How well do first-principles methods describe KCu3Te2 (C2/m)?

Volume
- experiment: 23.66 Å³/atom (diffraction)
- calculated, DFT (r2SCAN): 23.39 Å³/atom
- calculated, r2SCAN+rVV10: 22.75 Å³/atom
- calculated, r2SCANh: 23.65 Å³/atom
- calculated, DFT (PBE): 24.24 Å³/atom